First-principles data

Calculations on SrCaCu2O4 (space group P4/mmm) with r2SCAN+U yield a bulk modulus B_0 of 129 GPa. With a thermal average over PBEsol's bands (fitted to HSE06's), we obtain for SnGeO4 (space group Cmmm) an electron conductivity mass m*_c from the HSE06 band structure of 0.240 m0. With r2SCAN+rVV10, we obtain for SnZnMgO₄ (space group P4₁22) a modulus of rigidity of 75 GPa and a modulus of elasticity in tension of 194 GPa. Calculations on C14 Laves phase Zn₂Mg with r2SCAN+rVV10 yield a modulus of rigidity of 44 GPa and a modulus of elasticity in tension of 112 GPa. When Zn2Mg (P63/mmc) is measured, the shear modulus is 32.6 GPa (single crystal, Hill average of measured single-crystal elastic constants) and the Young's modulus is 68.65 GPa (hexagonal Laves, polycrystal).